Simulation summary

crystal, symmetry, system, experimental value, theory, remark, result
rhombohedral graphite (C), R-3m, started as R-3m (form 1), volume 8.74 Å³/atom (diffraction), GFN1-xTB (tight binding), -, mean atomic volume 9 A^3/atom
monoclinic Ta₄HfC₅, C2/m, -, -, DFT (PBEsol), -, "near-Fermi-level density of states (DOS, window half-width ≈ 0.2 eV) 0.271 states/eV per atom"
HT-lithium cobaltate, -, -1% (11-20) biaxial strain, "unstrained LiCoO2 (R-3m): volume 8.04 Å³/atom (298 K, diffraction)", BLYP, -, mean atomic volume 8 A^3/atom
ZnS, P63/mmc, -, "ZnS (8-layer polytype, P63mc): volume 19.71 Å³/atom (diffraction)", r2SCAN meta-GGA, -, mean atomic volume 16 A^3/atom
hexagonal niobium(IV) carbide (NbC), P6₃/mmc, -, -, PET-OMAD-S (machine-learned potential), -, energy difference ΔE vs. the rock salt (B1) structure 57.95 meV/atom
WZrTiS₆, -, two-dimensional crystal, -, HSE06 hybrid DFT, doubtful: this k-mesh is coarse for a metal, vacuum work function 5.6 eV
tetragonal Sc₂V₂PtCu, P4/mmm, at 4 gigapascals, -, PET-OMAD-S (machine-learned potential), -, mean atomic volume 15 A^3/atom
orthorhombic ordered Mg₀.₅Zn₀.₅F₂, Cmmm, +0.8% uniaxial deformation along [010], -, DFT (PBE), -, "strain energy Es 0.311 meV/atom; σ (uniaxial, tension positive) 1.079 GPa"
Ba3Ti2SnO9, P4/mmm, -, -, DFT (PBE), -, formation energy from the elements -2.8 eV atom⁻¹
AlNbO4, P-4m2, -, -, WC, doubtful: it includes the strain energy of another functional's geometry, formation energy from the elements -2.7 eV atom⁻¹
4H-silicon carbide, P6₃mc, "-2.4% [0001] uniaxial strain, lateral dimensions fixed", -, GFN1-xTB (tight binding), -, softest optical mode frequency at q = 0 (negative if unstable) 165.4 1/cm
Sr2MgWO6, I4/m, -0.5% uniaxial strain along [001], "unstrained Sr2MgWO6 (I4/m): optical gap 3.6 eV (onset of absorption, approximate)", DFT (PBE), -, computed energy band gap 3.2 eV
cubic ZnInGe, F-43m, -, -, DFT (PBEsol), without LO-TO splitting, maximum zone-center phonon frequency (no LO-TO splitting) 140 1/cm
tetragonal RhNiCuAl₃, P4mm, -, -, WC, -, "near-Fermi-level density of states (DOS, window half-width ≈ 0.2 eV) 0.309 states/eV per atom"
rhombohedral ordered AlP₀.₄As₀.₆, R3m, -1% (0001) biaxial strain, -, r2SCAN meta-GGA, -, directional harmonic mean hole mass ⟨1/mh*⟩⁻¹ 0.322 m₀
tetragonal LuIn₂Si, P4/mmm, -, -, PET-MAD-S 1.6 (machine-learned potential), -, modulus of rigidity (Hill average) 30.67 GPa; Young's modulus (Voigt–Reuss–Hill average) 79.90 GPa; elastic stiffness c11 116.2 GPa; elastic stiffness c12 50.69 GPa; elastic stiffness c13 45.67 GPa; elastic stiffness c33 94.92 GPa
monoclinic TiSi₂O₆, C2, "-2.4% (001) biaxial strain, out-of-plane dimension fixed", -, rigid-ion Morse (force field), -, strain energy Es 3.717 meV/atom; average in-plane stress (σxx + σyy)/2 (tensile > 0) -1.811 GPa
tetragonal TaTiC₂, P4/mmm, -, -, DFT (PBEsol), -, mean atomic volume 10 A^3/atom
cubic BST50 (BaSrTi₂O₆), Fm-3m, -, -, DFT (PBE), -, cell parameter a 7.969 angstrom; theoretical density 5.469 g/cm^3; avg. NN distance rNN 2.157 angstrom
Li2TaNbO6, Amm2, -0.75% biaxial strain in the (100) plane, -, DFT (PBEsol), -, computed energy band gap 3.4 eV
trigonal ordered ZnS₀.₇₅Se₀.₂₅, P3m1, -, -, Stillinger-Weber (force field), -, mean atomic volume 21 A^3/atom
trigonal ordered Si₀.₂₅Ge₀.₇₅, P3m1, -, -, GFN1-xTB (tight binding), -, mean atomic volume 24 A^3/atom
monoclinic V₄BiO₁₀, C2/m, -, -, PBE+U, -, "computed k-mesh bandgap (can be wider than the actual bandgap, values under 0.1 eV given as 0) 0.72 eV"
tetragonal TaRu₂Al, P4/mmm, -, -, SevenNet-l3i5 (machine-learned potential), -, formation energy from the elements -0.7 eV atom⁻¹